DFT results

At the r2SCAN+U level, NaO$_{4}$V$_{2}$ (C2/c) shows a formation enthalpy of -2.40 eV atom⁻¹.
At the r²SCAN level, Hf$_{3}$Sn (Cmcm) shows a cell volume per atom of 21.5 A^3/atom.
At the GGA-PBEsol level, Re$_{2}$Ta$_{2}$W$_{3}$ (I4/mmm) shows a modulus of rigidity (G) of 145 GPa and a tensile modulus of 376 GPa.
As measured, GeMn2S4 (Pnma) has a volume of 20.55 Å³/atom (diffraction). At the r²SCAN level, olivine GeMn$_{2}$S$_{4}$ shows a cell volume per atom of 20.3 A^3/atom.
According to r²SCAN, HfGeS3 (Pnma) has an ε$_{∞}$ of 7.20.
According to r²SCAN, As$_{2}$CaMg$_{2}$ (P$\bar{3}$m1) has an electron effective mass for density of states calculations of 1.62 m0, a m*$_{DOS}$,h of 0.56 m0, a minimum CB to CB+1 separation ΔE$_{min}$ around the CBM of 1.09 eV, a lightest principal electron mass of 0.29 m0, a heaviest principal electron mass of 2.35 m0 and an energy of the lowest opposite-spin conduction state above the conduction band minimum of 0.00 eV.
According to r²SCAN, the Ba$_{3}$Ga$_{4}$O$_{9}$ (010) surface (P$\bar{1}$) has a surface energy of 0.92 J/m².
At the r2SCAN, of the electrons alone, at long wavelengths level, brannerite-type O$_{6}$V$_{2}$Zn shows a birefringence magnitude of 0.273 and a RI of 2.305.
At the r2SCAN+rVV10 level, BiS$_{3}$Sc (Pnma) (temperature: 300) shows a lattice thermal conductivity κ$_{L}$ in the c direction at 300 K from the phonon BTE with the r2SCAN functional of 1.26 W/(m K).
At the r2SCAN, with independent particles level, CuV$_{2}$ (P2$_{1}$/m) shows an Im(ñ) of the film at 365 nm of 3.40 and a film RI at 365 nm of 2.79.
According to r²SCAN, B$_{6}$BaKO$_{12}$Y (R3) has a modulus of rigidity (G) of 26 GPa and a tensile modulus of 66 GPa.
According to PBEsol, with independent particles, La$_{4}$SbTe$_{7}$ (P$\bar{4}$m2) (gap: HSE06, wavelength: 248, period: 100, width: 30, height: 150) has a film RI at 248 nm of 2.24 and an Im(ñ) of the film at 248 nm of 2.53.
According to r²SCAN, the (11-1) surface of DyTaO4 (P2/c) has a surface energy of 0.99 J/m².
At the r²SCAN level, AsNb (I4$_{1}$md) shows a modulus of rigidity (G) of 97 GPa and a tensile modulus of 245 GPa.
According to PBEsol, harmonic, CeNiTl (P$\bar{6}$2m) (element: Ni) has a lowest Γ-point optical phonon frequency (PBEsol, negative if imaginary) of 67 1/cm, a GGA-PBEsol frequency of the top Gamma-point phonon excluding the LO shift of 195 1/cm, a lowest phonon frequency at cell-doubling q-points (PBEsol, negative if imaginary) of 41 1/cm, a most negative imaginary-mode wavenumber calculated with the PBEsol functional (0 if none) of 0 1/cm, an ω$_{max}$ (PBEsol phonons) of 208 1/cm and a mean vibrational frequency calculated with the PBEsol functional of 106 1/cm.
As measured, Pb2Bi2Te5 (Pb2Bi2Se5 type, P-3m1) has a density of 8.1 g/cm³ (film, from lattice parameters, electron diffraction). At the r2SCAN+rVV10 level, Pb2Bi2Te5 (P-3m1) shows a density of 7.70 g/cm3, a formation energy with respect to competing phases of 68 meV/atom, an energy of cohesion of 2.95 eV atom⁻¹ and a D(E$_{F}$) of 0.07 per eV per atom.
At the r²SCAN level, Mg2TaN3 (Cmc21) shows a formation enthalpy of -1.27 eV atom⁻¹.
According to r²SCAN, the NOTi$_{4}$ (100) surface (I4$_{1}$md) has a surface energy of 2.34 J/m².
At the r²SCAN level, Cd$_{2}$MgO$_{3}$ (Cmc2$_{1}$) shows a r2SCAN phonon thermal conductivity in the a direction at 300 K from Boltzmann transport theory of 6.68 W/(m K), a r2SCAN lattice thermal conductivity κ$_{L}$ in the b direction at 300 K from the phonon Boltzmann equation of 8.25 W/(m K), a lattice thermal conductivity κ$_{L}$ in the c direction at 300 K from the phonon BTE with the r2SCAN functional of 11.09 W/(m K), a Λ$_{50}$ at 300 K (phonon BTE, r2SCAN) of 71.2 nm, a direction-averaged phonon thermal conductivity of the isotopically pure crystal at 300 K from the Boltzmann transport equation with r2SCAN of 8.91 W/(m K) and a four-phonon scattering rate of heat-carrying phonons normalized to their total rate at 300 K (Boltzmann equation, r2SCAN functional) of 11.2 %.
According to HSE06 with spin-orbit coupling where it matters, at 300 K, chalcopyrite ZnGeP2 (I-42d) (carriers: electrons) has a m*$_{DOS}$,e (HSE06) of 0.99 m0.
At the r²SCAN level, YZn5 (P6/mmm) shows a ρ(300 K) for 8 nm × 8 nm wire (r2SCAN, SOC-corrected where applicable) of 21.5 μΩ cm, a Drude relaxation time at 300 K (r2SCAN, with any spin-orbit correction) of 10.6 fs, an electrical resistivity due to phonon scattering at 77 K in the Ziman approximation, using r2SCAN with any correction for spin-orbit interaction of 3.00 μΩ cm, a ħω_p (r2SCAN, incl. any SOC correction) of 5.37 eV, a temperature coefficient of the phonon-limited resistivity at 300 K (r2SCAN, with any spin-orbit correction) of 0.351 % per K and a maximum-to-minimum directional resistivity ratio of 1.58.
According to r²SCAN, Fe5Pt (Cmmm) has a ratio of the second-largest to the largest principal plasma energy of 0.99, a planar-surface α$_{s}$ of 35 %, a visible light transmittance of a film 10 nm thick of 25 %, a plasmonic figure of merit −ε′/ε″ at 633 nm of 0.28, a reflectivity R(λ = 633 nm) of 59 % and a difference in reflectivity between polarization directions at a wavelength of 633 nm of 3 points.
According to HSE, BLu$_{3}$O$_{6}$ (Cmc2$_{1}$) has a magnetic moment of 0.00 μ_B/atom.
At the Boltzmann equation in r2SCAN level, GaMgNO (Pca2$_{1}$) shows a fractional contribution of intermode tunnelling to κ$_{ph}$ at T = 300 K from the phonon Boltzmann equation in r2SCAN of 0.48 %, a lattice thermal conductivity anisotropy ratio κ$_{max}$/κ$_{min}$ at 300 K (BTE, r2SCAN) of 1.57, a worst-direction phonon thermal conductivity k$_{ph}$ at 300 K (Boltzmann transport, r2SCAN) of 41.50 W/(m K), an average frequency-normalised phonon linewidth at 300 K (Boltzmann transport, r2SCAN) of 0.43 % and a r2SCAN direction-averaged lattice thermal conductivity κ$_{L}$ at 300 K of 54.0 W/(m K).